Simulation summary

crystal; symmetry; case; functional; remark; result; observed
zinc-blende CdS; -; -; PBE+D3(BJ); without LO-TO splitting; highest-frequency Γ mode without LO–TO splitting 234 cm-1; CdS (F-43m): highest zone-centre phonon = 246 cm⁻¹ (film, 4.1 nm, 100 K, in situ resonant Raman)
Cs2Na2OBr2; I4/mmm; -; DFT-LDA; doubtful; hole effective mass m_h* harmonically averaged over directions 0.982 m_e; -
W3NbS4Te4; Pm; +1.2% biaxial strain parallel to (010); r²SCAN+rVV10; -; electronic DOS in a window of about ±0.4 eV centered on the Fermi energy 0.323 states/eV per atom; -
ZrSe2; P4_2/nmc; -; vdW-DF-cx; -; hole effective mass m_h* harmonically averaged over directions 0.275 m_e; -
Hg2SeTe; R3m; +3% biaxial strain in the (10-10) plane; DFT (PBEsol); -; cell volume per atom 32.5 A^3/atom; -
SrB6; Pm-3m; -; DFT (PBEsol); -; lowest q = 0 optical phonon frequency ν_opt (minus sign if imaginary) 160.2 cm-1; -
HfZr4N5; R-3m; -1% biaxial strain in the (0001) plane; DFT-LDA; -; electronic DOS in a window of about ±0.2 eV centered on the Fermi energy 0.339 states/eV per atom; -
Fe2P; Fm-3m; -; SevenNet-l3i5 (machine-learned potential); -; cell volume per atom 12.0 A^3/atom; Fe2P (P-62m): volume = 11.42 Å³/atom (85 K, diffraction)
Ag2MgHgAs2S6; P1; -0.75% uniaxial strain along [100]; DFT (PBEsol); -; theoretical E_g^dir 1.319 eV; -
ordered TiSi0.625Ge0.375; P2/m; +1.5% biaxial strain parallel to (001); DFT (PBEsol); -; "longest center-to-vertex distance in the Ti coordination polyhedron 3.042 Å; strain component in the direction normal to (001) -1.524 %"; -
ZrWO5; Amm2; -; SevenNet-0 (machine-learned potential); -; cell volume per atom 14.9 A^3/atom; -
CdMnTe2; Pm; -; LDA (VWN); -; magnetic moment per atom 0.00 Bohr magnetons per atom; -